With DFT-PBEsol, we obtain for monoclinic ordered Sn<sub>0.125</sub>Si<sub>0.875</sub> (No. 8) a density of 3.038 g/cm³, a mean distance to the nearest neighbour of 2.369 Å, a lattice constant a of 13.05 Å, a lattice constant b of 3.931 Å, a lattice constant c of 6.824 Å and a β of the conventional cell of 99.91 °.

Experiment gives unstrained CoAl (Pm-3m) a Debye temperature of 630 K (calorimetric, adiabatic low-temperature calorimetry). With DFT-PBEsol, we obtain for cubic CoAl (cobalt monoaluminide) (No. 221) (in the IrAl lattice) an elastic constant C44 of 85.20 GPa, a largest spin moment on one atom of 0.000 μB, a Poisson's ratio (Hill average) of 0.186, a longitudinal speed of sound in a polycrystal of 5.656 km/s, a transverse speed of sound in a polycrystal of 3.513 km/s and an elastic Debye temperature of 485.7 K.

With DFT-PBE, we obtain for trigonal RuNiBi<sub>2</sub> (No. 164) a density of 11.64 g/cm³, a mean distance to the nearest neighbour of 2.753 Å, a lattice constant a of 4.160 Å, a lattice constant c of 5.500 Å and a mean distance from the Ru site to its 8 nearest neighbours of 2.771 Å.

Calculations on luzonite Ga<sub>0.75</sub>Al<sub>0.25</sub>As (No. 215) with PET-OMAD-S (machine-learned potential) yield a volume of 22.8 Å³ per atom.

With DFT-PBE, we obtain for trigonal WMoS<sub>2</sub>Se<sub>2</sub> (No. 156) an electron effective mass of 0.54 electron masses.

Calculations on In3AlAs4 (Cm) (-1.5% biaxial strain in the (001) plane, other dimensions held) with DFT-PBEsol (remark: doubtful: the gap is so narrow that the bands may be inverted) yield a hole mass (harmonic mean over directions) of 0.054 m_e.

With PBE+D3(BJ), we obtain for orthorhombic TiF<sub>2</sub>Br<sub>2</sub> (No. 65) ((010)-plane biaxial strain: -0.8%) an energy relative to the unstrained cell of 1.773 meV/atom and a mean in-plane stress, positive in tension of -1.262 GPa.

Calculations on rhombohedral Hf<sub>5</sub>C<sub>4</sub>N (No. 166) ((0001)-plane biaxial strain: +2.4%) with MACE-MPA-0 (machine-learned potential) yield a volume of 12.8 Å³ per atom.